Simulation summary

crystal & space group & theory & volume [Å³/atom] & observed \\
\hline
Pt2Si & I4/mmm & LDA & 15.0 & volume = 15.49 Å³/atom (diffraction) \\
BaPt₂Al & Pnma & r2SCAN & 21.8 & - \\